DFT results

1. ruthenium [#225], (001) slab, 5.6 Å thick: DFT-LDA density of states within about 0.2 eV of the Fermi level 1.645 states/eV per atom
2. WMo3S8 [Pm], sheet, 2 layers: GGA-PBE (remark: doubtful) ionization potential 5.22 eV
3. In4 Pb1 Te3 [#140]: PET-OMat-S (machine-learned potential) formation energy -0.25 eV per atom
4. Cu2 Si2 Th1 [#139], Sr(Th) defect, substitution level 1/5: MACE-MPA-0 (machine-learned potential) substitution energy 1.10 eV
5. ordered Hf₀.₅Zr₀.₅Se₁.₅Te₀.₅ [#6], two-dimensional structure, 3L: PBE+D3(BJ) mean distance to the nearest neighbour 2.702 Å, height between the outermost atoms 16.02 Å, mean spacing of the layers 6.281 Å
6. rocksalt tin monosulfide: GGA-PBEsol shear modulus (Hill average) 32.38 GPa, Young's modulus (Hill average) 83.06 GPa, elastic constant C11 156.1 GPa, elastic constant C12 17.36 GPa, elastic constant C44 18.36 GPa, Poisson's ratio (Hill average) 0.282 [lab value: SnS (Pnma): shear modulus = 23.11 GPa (polycrystal, 97% dense, ultrasonic speeds), Young's modulus = 39.6 GPa (ultrasonic pulse echo), Poisson's ratio = 0.251 (polycrystal, 97% dense, ultrasonic longitudinal and transverse speeds)]
7. ordered Al₁.₅Ga₀.₅SbBi [#5]: GGA-PBE calculated band gap 0.00 eV
8. orthorhombic magnesium silicon nitride [#33], O(N) defect (site 1 of 2), substitution level 1/16: GGA-PBEsol lattice constant a 5.295 Å, lattice constant b 6.501 Å, lattice constant c 5.025 Å, mean distance from the doped site to its 2 nearest neighbours 1.809 Å, change in volume per atom 1.456 %
9. B1 La1 N1 Ni1 [#129], (100) slab, 3.7 Å thick: DFT-LDA work function 3.00 eV
10. Na3As-type sodium phosphide, (0001) slab, 13.2 Å thick: DFT-LDA calculated smallest direct gap 0.637 eV
11. In5AlAs6 [P1], Pb substituting for In (site 2 of 5), 1 in 20: r2SCAN meta-GGA (remark: doubtful) substitution energy 1.35 eV
12. Al1 Ga2 Sb3 [#44], (010) slab, 13.0 Å thick: PET-OMat-S (machine-learned potential) surface energy 0.44 J/m²
13. rutile GeO2 [P42/mnm], (100) surface, 13.3 Å film: PET-MAD-S 1.6+D3(BJ) (machine-learned potential) surface energy 1.38 J/m²
14. Sr-122 [#139], (101) slab, 7.4 Å thick: PW91 (remark: doubtful: it includes the strain energy of another functional's geometry) surface energy 1.26 J/m²
15. LaCu2Ge2 [I4/mmm], neutral La vacancy, 25-atom cell: LDA (VWN) density of states within about 0.4 eV of the Fermi level 0.351 states/eV per atom
16. Ge1 N4 Si2 [#74], S(N) defect (next to 1 Ge and 3 Si), substitution level 1/16: r2SCAN meta-GGA (remark: doubtful) substitution energy 4.29 eV
17. wurtzite aluminum antimonide, (11-20) slab, 8.7 Å thick: GGA-PBEsol surface energy 0.57 J/m²
18. LaPd2Ge2 [I4/mmm]: r2SCAN meta-GGA density of states within about 0.2 eV of the Fermi level 0.516 states/eV per atom
19. cubic zinc selenide, (110) slab, 8.0 Å thick: r2SCAN meta-GGA ionization potential 5.99 eV [lab value: ionisation energy = 6.82 eV ((110) face)]
20. Al4 Cu1 Ti1 [#38]: GGA-PBE density of states within about 0.2 eV of the Fermi level 0.335 states/eV per atom
21. 3R-calcium disilicide [#166], (10-11) slab, 9.7 Å thick: GGA-PBEsol surface energy 1.04 J/m²
22. cuprostibite (dicopper antimonide): LAK density of states within about 0.4 eV of the Fermi level 0.274 states/eV per atom
23. Ge1 Si11 [#115]: GGA-PBEsol bulk modulus 90 GPa
24. ordered Li₉Si₃.₅Ge₀.₅ [#156]: PET-OMat-S (machine-learned potential) bulk modulus 38 GPa